Simulation summary

InRuZr₂ (P4/mmm); HSE06 hybrid DFT; lowest optical phonon at the zone centre (negative if imaginary): 64.88 cm⁻¹
rhombohedral boron nitride; r²SCAN+rVV10; volume: 8.7 Å³ per atom; vs observed: BN (F-43m): volume = 5.91 Å³/atom (diffraction)
B11 CuTi, (100) in-plane biaxial strain of -2.4%; optB88-vdW; density of states within about 0.2 eV of the Fermi level: 0.622 states/eV per atom; mean Fermi velocity: 3.792 10⁵ m/s; energy relative to the unstrained cell: 9.324 meV/atom; mean in-plane stress, positive in tension: -4.253 GPa
Ta2PtAg3 (R-3m); r²SCAN+SOC; formation energy: 0.44 eV per atom
SiGeN2O (P21); r2SCAN meta-GGA; mean distance from Si to its 4 nearest neighbours: 1.702 Å; mean distance from Ge to its 4 nearest neighbours: 1.807 Å
RhNiAl2 (Cm); TPSS; density of states within about 0.2 eV of the Fermi level: 0.397 states/eV per atom; mean Fermi velocity: 4.773 10⁵ m/s
wurtzite-derived Mg2SbN3 (Cmc21), -2.4% uniaxial strain along [001]; r²SCANh; theoretical band gap: 2.62 eV
ordered Mg₀.₅Hg₀.₅S (P4̄m2); DFT-LDA; lowest optical phonon at the zone centre (negative if imaginary): 54.60 cm⁻¹
V₃TiCN₃ (Pm3̄m); HSEsol; lowest optical phonon at the zone centre (negative if imaginary): 194.7 cm⁻¹
CuZr₂B₂ (Cmmm); PET-OMAD-S (machine-learned potential); bulk modulus: 152 GPa
Al₅Ru (I4/mcm); TM; formation energy: -0.26 eV per atom
ScNa₃O₃ (Pm3̄m); DFT (PBEsol) (remark: doubtful); hole mass (harmonic mean over directions): 0.725 m_e
BeCdSi₂Bi₄ (I4̄); r2SCAN meta-GGA; density of states within about 0.2 eV of the Fermi level: 0.025 states/eV per atom
Ru₃Mn₃NbTa₂Ti₃ (Cmm2); optB86b-vdW; density of states within about 0.4 eV of the Fermi level: 0.354 states/eV per atom
FeSc₂Mg₃ (P4/mmm); r2SCAN meta-GGA; volume: 20.3 Å³ per atom
NiSc₂Mg₂ (I4/mmm), (001) in-plane biaxial strain of -2%; HSE06 hybrid DFT; volume: 20.1 Å³ per atom